Calculated properties

tetragonal perovskite barium titanate (-0.8% uniaxial strain along [001]) was studied in SevenNet-l3i5 (machine-learned potential), where its E(ε) − E(0) equals 0.175 meV per atom and its uniaxial stress (tension positive) equals -0.529 GPa.

Within PBE, Zn3S2Se (P3m1) is found to have a mean atomic volume of 21.4 Å^3/atom.

Measurements on MgO (Fm-3m) find a shear modulus of 128 GPa and a Young's modulus of 294.7 GPa (ceramic, 298 K, density 3.506 g/cm3). Within PW91, magnesium oxide (MgO) (F-43m) is found to have a G_VRH of 42.49 GPa, a Hill-averaged Young's modulus of 112.7 GPa and an elastic modulus C44 of 78.54 GPa.

Within PET-OMat-S (machine-learned potential), In7P4As3 (R3m) is found to have a heat of formation of -0.23 eV per atom.

ordered TiW0.5Mo0.5Si2 (Pmm2) (+1.5% biaxial strain in the (001) plane) was studied in r2SCAN, where its calculated energy gap equals 0.00 eV.

Cs2TaCl6 (Fm-3m) was studied in PBE, where its ν (Hill average) equals 0.288, its aggregate compressional wave velocity VP equals 2.035 km/s, its transverse sound velocity vt of the polycrystalline aggregate equals 1.111 km/s and its Debye temperature from elastic constants equals 115.0 K.

hcp zinc (+2.25% biaxial strain in the (11-20) plane, other dimensions held) was studied in vdW-DF, where its D(E) averaged from about 0.2 eV below to about 0.2 eV above EF equals 0.231 states/eV per atom, its mean magnitude of the group velocity on the Fermi surface equals 12.70 10⁵ m/s, its E(ε) − E(0) equals 11.51 meV per atom and its average in-plane stress (tensile positive) equals 3.875 GPa.

Within PBE0@PBE, HgMgSeTe (R3m) (+2.25% shear strain between [11-20] and [0001]) is found to have a calculated energy gap of 1.66 eV.

ThTc2Si2 (I4/mmm) (+1.6% biaxial strain in the (001) plane, other dimensions held) was studied in PBEsol (remark: without LO-TO splitting), where its maximum zone-center phonon frequency (no LO-TO splitting) equals 373 cm^-1.

Cd3SeTe2 (P3m1) (+1% uniaxial strain along [1-100]) was studied in PBE (remark: doubtful: the gap is so narrow that the bands may be inverted), where its mh* (harmonic average over directions) equals 0.103 m₀.

CuAu-type In0.5Ga0.5As (+3% uniaxial strain along [110]) was studied in PET-OMat-S (machine-learned potential), where its mean atomic volume equals 27.0 Å^3/atom.

Within PET-MAD-S 1.6+D3(BJ) (machine-learned potential), ZrPtSe4 (P2/c) is found to have a mean atomic volume of 23.5 Å^3/atom.

HfCo6Ge6 (P6/mmm) (+1% uniaxial strain along [11-20]) was studied in PBEsol, where its D(E) averaged from about 0.4 eV below to about 0.4 eV above EF equals 0.706 states/eV per atom, its E(ε) − E(0) equals 1.065 meV per atom and its uniaxial stress (tension positive) equals 2.709 GPa.

ordered WGe0.5Si1.5 (Cmmm) was studied in PBEsol, where its D(E) averaged from about 0.4 eV below to about 0.4 eV above EF equals 0.161 states/eV per atom, its G_VRH equals 187.3 GPa and its Hill-averaged Young's modulus equals 438.5 GPa.

Ag2NiSn (Fm-3m) was studied in r2SCAN, where its D(E) averaged from about 0.2 eV below to about 0.2 eV above EF equals 0.465 states/eV per atom and its mean magnitude of the group velocity on the Fermi surface equals 7.076 10⁵ m/s.

ordered PdNiSi0.5Ge1.5 (Pm) (+1.5% uniaxial strain along [100]) was studied in MACE-MPA-0 (machine-learned potential), where its mean atomic volume equals 14.7 Å^3/atom.

Within PBE+D4, InAlSb2 (I-42d) (remark: without LO-TO splitting) is found to have a maximum zone-center phonon frequency (no LO-TO splitting) of 313 cm^-1.

TaNbVSi6 (P2) was studied in LDA, where its D(E) averaged from about 0.2 eV below to about 0.2 eV above EF equals 0.427 states/eV per atom.

In experiments on CuO2 (Fmmm) at ambient pressure, the volume is 18.93 Å³/atom (diffraction). Within SevenNet-0 (machine-learned potential), CuO2 (Fd-3m) (at 4 GPa) is found to have a mean atomic volume of 11.2 Å^3/atom.

Experiment gives LiF (Fm-3m) at ambient pressure a volume of 8.17 Å³/atom (diffraction). Within LDA, LiF (Fm-3m) (at 20 GPa) is found to have a mean atomic volume of 6.3 Å^3/atom.

NaBa2LaTi4O12 (P4/mmm) was studied in PBE (remark: doubtful), where its mh* (harmonic average over directions) equals 2.219 m₀.

Within PET-MAD-S 1.6 (machine-learned potential), a two-dimensional (2D) nanosheet of GeBi2Te4 (remark: without LO-TO splitting) is found to have a maximum zone-center phonon frequency (no LO-TO splitting) of 164 cm^-1.

Within rev-vdW-DF2, SnCdO2 (Cm) is found to have a heat of formation of -1.17 eV per atom.

Within PBE+D3(BJ), ordered In0.5Ga0.5Se (P-6m2) (on the lattice of InGaS2) is found to have an elastic modulus C33 of 97.21 GPa and an elastic modulus C44 of 17.79 GPa.